Formula & Symmetry & Case & Method & Remark & Result & experimental value \\
\hline
AlBaGeSr & #38 & - & LDA & - & volume per atom 31.1 Å^3/atom & - \\
CsKRbSb & #216 & - & HSEsol & - & m$_{e}$* 0.15 m0 & - \\
AlSi$_{2}$Y & #164 & - & MS2 & - & calculated band gap E$_{g}$ 0.00 eV & - \\
Se$_{2}$Te & #5 & under uniaxial strain of -2% in the [010] direction & GLLB-SC & - & calculated band gap E$_{g}$ 1.49 eV & - \\
PdSn$_{2}$ & #225 & under uniaxial strain of -1.5% in the [001] direction & PET-OMAD-S (machine-learned potential) & - & strain energy 0.991 meV/atom; σ$_{uniaxial}$ (tensile > 0) -0.946 GPa & - \\
CsErS$_{2}$ & #166 & - & PBEsol & - & net spin moment 0.75 μ_B/atom & - \\
Ga$_{5}$P$_{3}$Se$_{3}$ & #25 & - & HSEsol & - & calculated band gap E$_{g}$ 1.57 eV & - \\
Pb7ZnTe8 & Pmmm & - & PET-OMAD-S (machine-learned potential) & without LO-TO splitting & highest Γ-point phonon frequency 130 cm-1 & - \\
Ga$_{3}$Ru$_{2}$Y & #191 & - & r2SCAN & - & DOS near E$_{F}$ (about ±0.2 eV) 1.025 states/eV per atom; direction-averaged Drude plasma frequency 3.869 eV; bare in-plane plasma frequency ω$_{p}$,ab 3.456 eV; unscreened plasma frequency along c 4.585 eV; orientation-averaged ρλ product 12.59 10⁻¹⁶ Ω m²; in-plane ρλ product 14.32 10⁻¹⁶ Ω m² & - \\
N$_{4}$TaW$_{3}$ & #6 & - & PBEsol & - & lowest Γ-point phonon frequency excluding acoustic modes (imaginary reported as negative) 75.79 cm-1 & - \\
GaPtV & #216 & - & PBEsol & - & enthalpy of formation -0.43 eV per atom & - \\
CaO$_{6}$PbS & #149 & - & HSE06 & - & lowest Γ-point phonon frequency excluding acoustic modes (imaginary reported as negative) 80.69 cm-1 & - \\
AlAsCa$_{4}$ & #123 & - & BEEF-vdW & - & volume per atom 32.8 Å^3/atom & - \\
ScAlN2 & P4/mmm & - & r2SCAN & - & volume per atom 10.1 Å^3/atom & - \\
Nb3V2Cr & Cmmm & - & LDA (VWN) & - & DOS near E$_{F}$ (about ±0.4 eV) 1.396 states/eV per atom & - \\
CdMg & #123 & lattice parameters set to PdCd values & r2SCAN & - & electron-phonon resistivity at 300 K 3.5 μΩ cm & - \\
Mo$_{2}$NiRh$_{3}$ & #187 & - & r2SCAN & doubtful & G$_{Hill}$ 103.2 GPa; Young's modulus (Voigt–Reuss–Hill average) 272.4 GPa; c$_{11}$ 390.1 GPa; c$_{12}$ 213.5 GPa; c$_{13}$ 155.6 GPa; c$_{33}$ 449.3 GPa & - \\
BaNa$_{4}$P$_{2}$ & #166 & - & PBEsol & - & enthalpy of formation -0.51 eV per atom & - \\
S$_{3}$Se$_{3}$Sn$_{4}$ & #10 & - & rVV10 & - & DOS near E$_{F}$ (about ±0.4 eV) 0.467 states/eV per atom; highest Γ-point phonon frequency of the simulation cell 238.1 cm-1; excess enthalpy over a mechanical mixture of R-3m Sn$_{2}$Se$_{3}$ and R-3m Sn$_{2}$S$_{3}$ 6.591 meV/atom & - \\
Ca$_{2}$SeTe & #123 & - & PBEsol & - & enthalpy of formation -1.81 eV per atom & - \\
O$_{3}$RuSr & #140 & +1% (110) biaxial strain & PBEsol & - & net spin moment 0.33 μ_B/atom & unstrained O3RuSr (orthorhombic perovskite, Pnma): saturation moment per atom 0.28 μB \\
CSi$_{3}$ & #160 & at a pressure of 2.5 GPa & Tersoff (force field) & - & volume per atom 14.2 Å^3/atom & - \\
SrMg2Y & Fm-3m & - & LDA & - & DOS near E$_{F}$ (about ±0.2 eV) 1.106 states/eV per atom; average band velocity magnitude at E$_{F}$ 2.908 10⁵ m/s; G$_{Hill}$ 16.80 GPa; Young's modulus (Voigt–Reuss–Hill average) 43.04 GPa; c$_{11}$ 42.11 GPa; c$_{12}$ 28.10 GPa & - \\
AgAuPt$_{8}$ & #10 & - & EAM (force field) & - & volume per atom 15.3 Å^3/atom & - \\
Bi$_{2}$LaNaO$_{6}$ & #146 & - & PBEsol & - & lowest Γ-point phonon frequency excluding acoustic modes (imaginary reported as negative) 106.8 cm-1 & - \\
AgO$_{2}$Pd & #47 & - & MACE-MPA-0 (machine-learned potential) & - & volume per atom 14.0 Å^3/atom & - \\
BO$_{4}$V & #82 & - & LDA+U & - & calculated band gap E$_{g}$ 3.11 eV & - \\
Li$_{3}$Zn & #139 & - & OFR2 & - & DOS near E$_{F}$ (about ±0.2 eV) 0.389 states/eV per atom; average band velocity magnitude at E$_{F}$ 8.323 10⁵ m/s & - \\
In4GaSb5 & Imm2 & - & PBEsol & - & Debye temperature Θ$_{D}$ from the average sound velocity 204.0 K & - \\
Au$_{2}$CaSe$_{2}$ & #164 & - & r2SCAN & - & volume per atom 24.4 Å^3/atom & - \\
Te & #152 & under uniaxial strain of +1% in the [0001] direction & PBEsol & doubtful: it relaxed to a cell whose proportions differ from the given one's by over 8% & volume per atom 32.1 Å^3/atom & unstrained Te (P3121): volume 34.00 Å³/atom (diffraction) \\
NbSi$_{2}$ & #63 & +1.2% (001) biaxial strain & rSCAN & - & DOS near E$_{F}$ (about ±0.2 eV) 0.384 states/eV per atom & - \\